Computed values

CuZn<sub>4</sub> (space group C2/m, monoclinic), +3% uniaxial strain along [100] / MACE-MPA-0 (machine-learned potential) / E<sub>strained</sub> − E<sub>unstrained</sub> 3.298 meV per atom / applied uniaxial stress (σ > 0 for tension) 2.503 GPa
Sn<sub>2</sub>SSe (space group R-3m, rhombohedral) / DFT-PBE / total-energy difference E − E_Pmm2 -5.34 meV per atom
Ga<sub>3</sub>NPAs (space group P3m1, trigonal) / DFT-PBE / DOS within ~0.2 eV of E<sub>F</sub> 0.087 states/eV per atom
Ag<sub>2</sub>Ni<sub>3</sub>P (space group R-3m, rhombohedral) / PET-OMat-S (machine-learned potential) / bulk elastic modulus 148 GPa
TiSnS<sub>2</sub>Se<sub>2</sub>, 2D form / DFT-PBE / formation energy per atom -0.72 eV per atom
Pb<sub>2</sub>BrI<sub>3</sub> (space group P3m1, trigonal) / SevenNet-l3i5+D3(BJ) (machine-learned potential) / V/N 40.4 Å³/atom
Zr<sub>3</sub>SiO<sub>8</sub> (space group Immm, orthorhombic), on the lattice of Sn3SiO8 / DFT-r2SCAN / average nearest-neighbor distance ⟨d<sub>NN</sub>⟩ 1.886 Å / ⟨d<sub>NN</sub>⟩ (Zr site, 6-fold coordination) 2.069 Å
AgNiAsCl (space group R3m, rhombohedral), -0.75% biaxial strain in the (0001) plane / PET-MAD-S 1.6 (machine-learned potential) / V/N 17.9 Å³/atom
SnGe5 (space group C2/m), +1% biaxial strain in the (001) plane / DFT-PBE / V/N 26.2 Å³/atom
Al3InN4 (space group Pm-3m), -2% uniaxial strain along [110] / PET-OMat-S (machine-learned potential) (remark: without LO-TO splitting) / ω<sub>max</sub>(Γ) 772 cm^-1
InGa<sub>3</sub>Al<sub>2</sub>N<sub>6</sub> (space group Cm, monoclinic), -1% uniaxial strain along [100] / MACE-MPA-0 (machine-learned potential) / V/N 11.9 Å³/atom
Eu<sub>3</sub>Ag<sub>8</sub>Sn<sub>3</sub> (space group Pnnm, orthorhombic) / PBE+U / largest single-site spin moment (m<sub>max</sub>) 6.750 Bohr magnetons
HfC (space group P6<sub>3</sub>mc, hexagonal) / DFT-PBEsol / theoretical direct band gap 0.822 eV
hexagonal Li3P (space group P63/mmc), +1% biaxial strain in the (0001) plane / DFT-PBE / theoretical electronic band gap 0.76 eV
Ge<sub>3</sub>Hf<sub>3</sub>N<sub>8</sub> (space group Pm, monoclinic) / mBJ / theoretical electronic band gap 2.37 eV
Cs<sub>2</sub>O (space group R-3m, rhombohedral) / GLLB-SC / m<sub>e</sub>* 0.52 m0
AlBN<sub>2</sub> (space group Amm2, orthorhombic), at 1 GPa / rev-vdW-DF2 / V/N 9.6 Å³/atom
CaMg<sub>2</sub>Bi<sub>2</sub> (space group P-3m1, trigonal), +0.5% uniaxial strain along [1-100] / DFT-PBEsol (remark: without LO-TO splitting) / ω<sub>max</sub>(Γ) 233 cm^-1
AlBNSb (space group Pmm2) / DFT-r2SCAN / DOS within ~0.2 eV of E<sub>F</sub> 0.234 states/eV per atom / mean Fermi velocity ⟨v<sub>F</sub>⟩ 7.430 10⁵ m/s
Ni<sub>3</sub>Fe (space group Pmmn, orthorhombic), +3% shear strain between [100] and [001] / PW91 / DOS within ~0.2 eV of E<sub>F</sub> 0.849 states/eV per atom / degree of spin polarisation around E<sub>F</sub> -62.51 % / largest single-site spin moment (m<sub>max</sub>) 2.736 Bohr magnetons [experiment: unstrained Ni3Fe (Cu3Au type (L1_2), Pm-3m): ordered moment = 2.97 μB (for Fe, 298 K, neutron diffraction and magnetization)]
GdOF (space group R-3m) / SevenNet-l3i5 (machine-learned potential) / V/N 14.2 Å³/atom
WMoO<sub>6</sub>, 2D form, +1% uniaxial strain along a shortest lattice vector / DFT-PBE / hole effective mass (harmonic mean over directions) 1.225 m0 / E<sub>strained</sub> − E<sub>unstrained</sub> 0.649 meV per atom / uniaxial stress as force per unit width (positive for tension) 1.589 N/m
CaLaCr3O7 (space group P21) / PBE+U / V/N 13.1 Å³/atom
perovskite KMgF<sub>3</sub> / DFT-PBEsol / V/N 12.7 Å³/atom [experiment: volume = 12.67 Å³/atom (diffraction)]